Q: What does r2SCAN+D3(BJ) give for AuO2F6 in P-1 (at 3 GPa)?
A: The total magnetic moment per atom is 0.11 μ_B/atom.

Q: What does r2SCAN-L give for F6 Sr1 V1 in R-3m, no. 166?
A: The total magnetic moment per atom is 0.12 μ_B/atom.

Q: What does r²SCAN give for Au3 Cr1 in Pm-3m, no. 221?
A: The total magnetic moment per atom is 1.16 μ_B/atom.

Task: estimate the r2SCAN+rVV10 result for MnAlF5 in Immm.
Answer: total magnetic moment per atom 0.71 μ_B/atom

Task: estimate the PBEsol result for Co1 Ge1 Mn2 in F-43m, no. 216 (uniaxial strain ε = -1.5% along [001]).
Answer: total magnetic moment per atom 0.75 μ_B/atom
When unstrained Co1 Ge1 Mn2 (F-43m) is measured, the saturation moment per atom is 0.7475 μB (polycrystal, 5 K, SQUID).

Q: What does HISS give for Cl5 Cu1 F1 Li1 Sr1 in P1, no. 1?
A: The total magnetic moment per atom is 0.22 μ_B/atom.

Q: What does r²SCAN give for Mg2 Mn5 S1 Te6 in R3m, no. 160 (in the Mg2Zn5STe6 lattice)?
A: The total magnetic moment per atom is 1.79 μ_B/atom.

Q: What does PBE0 give for Fe2 Na1 Te4 Tl1 in C2, no. 5?
A: The total magnetic moment per atom is 0.00 μ_B/atom.

Q: What does r2SCAN+rVV10 give for Se2 Te2 V1 Zr1 in P2/m, no. 10 (in the ZrHfSe2Te2 lattice)?
A: The total magnetic moment per atom is 0.21 μ_B/atom.

Q: What does PBEsol give for Br1 Cd1 Cl5 Fr2 Mn1 in Cm, no. 8?
A: The total magnetic moment per atom is 0.50 μ_B/atom.

Q: What does rVV10+SOC give for VS2 in P63mc?
A: The total magnetic moment per atom is 0.18 μ_B/atom.

Q: What does LDA+SOC give for Al1 Co2 Cu1 Pt2 in P4mm, no. 99?
A: The total magnetic moment per atom is 0.51 μ_B/atom.

Q: What does PBEsol give for Co3NiAl4 in Im-3m?
A: The total magnetic moment per atom is 0.09 μ_B/atom.

Task: estimate the LDA result for Co5 W1 in P-62m, no. 189.
Answer: total magnetic moment per atom 0.55 μ_B/atom

Task: estimate the HSE06 result for Be1 Mn3 Te4 in P3m1, no. 156 (in the BeCd3Te4 lattice).
Answer: total magnetic moment per atom 1.88 μ_B/atom

Task: estimate the r2SCAN+rVV10 result for Ba2 La1 O6 Ru1 in R-3, no. 148 (under biaxial strain of -0.75% in the (0001) plane) (remark: not the ground state).
Answer: total magnetic moment per atom 0.30 μ_B/atom

Task: estimate the optB88-vdW result for Bi1 H4 Mo1 Sr4 in Cmmm, no. 65.
Answer: total magnetic moment per atom 0.48 μ_B/atom

Q: What does BEEF-vdW give for Co2 Ir1 Zn1 in P4/mmm, no. 123?
A: The total magnetic moment per atom is 1.02 μ_B/atom.

Q: What does PBEsol give for Ru2Ni2GeSi in P4mm?
A: The total magnetic moment per atom is 0.23 μ_B/atom.

Q: What does PBEsol give for K2V2Br5Cl in Amm2 (on the lattice of Rb2V2Br5Cl)?
A: The total magnetic moment per atom is 0.60 μ_B/atom.

Q: What does optB86b-vdW give for Mn3 Mo1 in Immm, no. 71 (under biaxial strain of -0.8% in the (001) plane)?
A: The total magnetic moment per atom is 0.80 μ_B/atom.

Q: What does r²SCAN give for Ba1 Co2 Sb2 in Fmmm, no. 69?
A: The total magnetic moment per atom is 0.42 μ_B/atom.

Q: What does HSE03 give for Cr1 Ni1 Pt2 in P4/mmm, no. 123?
A: The total magnetic moment per atom is 1.19 μ_B/atom.

Task: estimate the PBEsol result for Cr1 Cu2 In1 O4 in C2/m, no. 12 (remark: not the ground state).
Answer: total magnetic moment per atom 0.00 μ_B/atom

Q: What does PBEsol give for Al1 Cr2 Fe1 in Pmmm, no. 47 (remark: doubtful)?
A: The total magnetic moment per atom is 0.23 μ_B/atom.

Task: estimate the optB88-vdW result for Co1 Rh5 in P4/mmm, no. 123.
Answer: total magnetic moment per atom 0.00 μ_B/atom

Q: What does r2SCAN+rVV10 give for Co2 Pb1 Sc1 in Fm-3m, no. 225?
A: The total magnetic moment per atom is 0.35 μ_B/atom.

Task: estimate the r2SCAN+SOC result for NiAs-type CrTe.
Answer: total magnetic moment per atom 2.00 μ_B/atom
Experiment gives it a saturation moment per atom of 1.15 μB (NiAs-type hexagonal, 2 K, vibrating sample magnetometry).

Task: estimate the r²SCAN result for Ti2FeIr2PdAl2 in P-4m2 (+2% biaxial strain in the (001) plane, other dimensions held).
Answer: total magnetic moment per atom 0.11 μ_B/atom

Q: What does SCAN give for K1 Mn1 Se2 in I-4m2, no. 119?
A: The total magnetic moment per atom is 1.00 μ_B/atom.

Task: estimate the HSEsol result for Fe3 Se1 in Cmcm, no. 63.
Answer: total magnetic moment per atom 2.30 μ_B/atom

Q: What does PBEsol give for Sr2LaRuO6 in R-3 (remark: not the ground state)?
A: The total magnetic moment per atom is 0.30 μ_B/atom.